NaVO3 (Pnma): theory against experiment

Volume
- expt.: 13.85 Å³/atom (diffraction)
- calculated, a learned potential, on a structure that the potential relaxed and DFT didn't, by a learned potential, on a structure that it relaxed and DFT didn't: 13.58 Å³/atom